Simulation summary

Within PBEsol, orthorhombic Mo2TiSi3 (No. 38) (+1.5% uniaxial strain along [010]) is found to have a density of states within about 0.2 eV of the Fermi level of 0.171 states/eV per atom, an energy relative to the unstrained cell of 3.060 meV/atom and a uniaxial stress, positive in tension of 4.550 GPa. orthorhombic BaSrFe2Rh2P4 (No. 21) was studied in optPBE-vdW, where its density of states within about 0.4 eV of the Fermi level equals 0.489 states/eV per atom and its energy of mixing from BaFeRhP2 and SrFeRhP2 in the I-4m2 structure equals 6.760 meV/atom. Within HISS+SOC, monoclinic Cu2SiTe2S (No. 8) is found to have a calculated band gap of 0.0 eV. Within PBEsol, rhombohedral YAl2InO6 (No. 148) is found to have a lowest optical phonon at the zone centre (negative if imaginary) of 95.82 cm⁻¹, a mean electronic relative permittivity of 3.684, a long-wavelength refractive index (mean over directions) of 1.919 and a birefringence (extraordinary less ordinary index) of 0.008. Within mBEEF, YRh3P (I4mm) is found to have a calculated band gap of 0.0 eV. Within PBEsol, AgAlSiTe4 (I-4) is found to have a formation energy of -0.2 eV/atom. Within PBEsol, Cu4S3O (I-42m) is found to have a volume of 15 Å³/atom. hexagonal TiMo4AlC2 (No. 187) was studied in HSE06, where its formation energy equals -0.2 eV/atom. Within MS-B86bl, Au3C (R-3m) is found to have a density of states within about 0.4 eV of the Fermi level of 0.437 states/eV per atom. Within r2SCAN, hexagonal HfTe (No. 187) (at 8 GPa) is found to have a lattice constant a of 3.644 Å, a lattice constant c of 3.814 Å, a density of 11.59 g/cm³, a mean distance to the nearest neighbour of 2.840 Å, a shortest distance from Hf to its first shell of neighbours of 2.840 Å and a longest distance from Hf to its first shell of neighbours of 2.840 Å. rhombohedral Cd2Be3S3Se2 (No. 160) was studied in HSE06, where its volume equals 19 Å³/atom. orthorhombic LiTiZnGa (No. 47) was studied in PET-MAD-S 1.6 (machine-learned potential), where its shear modulus (Hill average) equals 42.99 GPa, its Young's modulus (Hill average) equals 109.6 GPa, its Poisson's ratio (Hill average) equals 0.275, its longitudinal speed of sound in a polycrystal equals 5.148 km/s, its transverse speed of sound in a polycrystal equals 2.870 km/s and its elastic Debye temperature equals 384.9 K. Within r2SCAN, In2Ga3Sb2As3 (Imm2) is found to have a lowest optical phonon at the zone centre (negative if imaginary) of 39.68 cm⁻¹. Within PBEsol, cubic TiAu2Al (No. 225) is found to have a density of 12.02 g/cm³, a mean distance to the nearest neighbour of 2.760 Å, a lattice constant a of 6.375 Å and a mean distance from the Al site to its 8 nearest neighbours of 2.760 Å. Within rev-vdW-DF2, SnZnS2 (R3m) is found to have an electron effective mass of 0.47 m_e. ZrNb3C4 (Pm-3m) was studied in PBEsol, where its volume equals 11 Å³/atom. monoclinic SiO2 (silicon dioxide) (No. 14) (+1.5% biaxial strain in the (100) plane) was studied in Vashishta (force field), where its mean in-plane stress, positive in tension equals 1.004 GPa. Within r2SCAN, tetragonal BeCu2Cl4 (No. 121) (at 16 GPa) is found to have a calculated band gap of 3.4 eV. Within HSE06, orthorhombic ZrCu2SiGe (No. 63) is found to have a bulk modulus of 139 GPa. tetragonal ZrTi5Zn2In4 (No. 107) was studied in PBEsol, where its volume equals 18 Å³/atom. cubic Pb5Si3 (No. 215) was studied in optB86b-vdW, where its formation energy equals 0.5 eV/atom. rhombohedral Ga4BAs5 (No. 160) (+0.5% uniaxial strain along [11-20]) was studied in AM05 (remark: doubtful: the gap is so narrow that the bands may be crossed or inverted), where its calculated smallest direct gap equals 0.079 eV. tetragonal Ta8Hg (No. 139) was studied in HSE03, where its calculated band gap equals 0.0 eV. hexagonal NbCuZn (No. 187) was studied in PBEsol, where its lowest optical phonon at the zone centre (negative if imaginary) equals 89.02 cm⁻¹, its resistivity from phonons at 300 K (in the basal plane) equals 67.40 μΩ cm, its resistivity from phonons at 300 K (along c) equals 17.77 μΩ cm, its electron-phonon coupling constant λ equals 0.646 and its electrons' mean free path at 300 K equals 3.249 nm. orthorhombic SrPbHf2O6 (No. 44) was studied in MACE-MPA-0 (machine-learned potential), where its bulk modulus equals 161 GPa. In the lab, unstrained TaC (Fm-3m) shows a plasma energy of 7.9 eV (fit to optical phase data). Within PBEsol, B1 tantalum monocarbide (+3% uniaxial strain along [110]) is found to have a density of states within about 0.2 eV of the Fermi level of 0.315 states/eV per atom, a mean Fermi velocity of 9.376 10⁵ m/s, a Drude plasma energy (mean over directions) of 8.195 eV, a resistivity times mean free path, ρλ (mean over directions) of 7.042 10⁻¹⁶ Ω m² and a uniaxial stress, positive in tension of 13.69 GPa. Within PET-OMat-S (machine-learned potential), tetragonal Ti2ZrVGe2 (No. 115) (-0.5% biaxial strain in the (001) plane) (remark: without LO-TO splitting) is found to have a highest zone-center phonon of 324 cm-1. Within PBEsol, orthorhombic Rb2AgF3 (No. 71) is found to have an electron effective mass of 0.53 m_e. Within r2SCAN, monoclinic Be2Si2Bi3Sb (No. 5) is found to have a volume of 27 Å³/atom. TiCd2 (P6/mmm) was studied in optB88-vdW, where its density of states within about 0.2 eV of the Fermi level equals 1.039 states/eV per atom, its mean Fermi velocity equals 2.679 10⁵ m/s and its largest spin moment on one atom equals 0.003 μB. Within PET-OMat-S+D3(BJ) (machine-learned potential), beta-tellurium trioxide (at 2 GPa) is found to have a mean lattice thermal conductivity at 300 K of 52.97 W/(m K), a lattice thermal conductivity across the c axis at 300 K of 45.58 W/(m K), a lattice thermal conductivity along the c axis at 300 K of 67.77 W/(m K) and a mean lattice thermal conductivity at 300 K with a single isotope of each element of 54.90 W/(m K). Within rVV10, rhombohedral GaScSeTe2 (No. 166) is found to have a volume of 28 Å³/atom.